RuO2 (C2/m) by PBEsol → V/N 11.0 Å^3/atom; vs measured: RuO2 (P42/mnm): volume = 10.46 Å³/atom (diffraction)
CsHgN3O6 (R3) by TASK → computed direct band gap 2.546 eV
PrAgAl3 (I4mm), (100)-plane biaxial strain: +0.75% by HSE06 → net magnetic moment μ 0.42 μB/atom
Sr3Mg4Y (P4/mmm) by HSE06 → V/N 34.7 Å^3/atom
Sc6Zn6SnSi2 (C2/m) by HSE06 → computed energy band gap 0.00 eV
TiTe2 (P63/mmc) by PET-OMat-S (machine-learned potential) (remark: doubtful: it includes the strain energy of another functional's geometry) → ΔEf -0.59 eV/atom; vs measured: TiTe2 (P-3m1): formation enthalpy = -50.9 kcal/mol
Cd3HgSSe3 (P3m1) by HLE17 → computed direct band gap 1.044 eV
CoFe3Ni4 (P4/mmm) by SCAN+rVV10 → net magnetic moment μ 1.65 μB/atom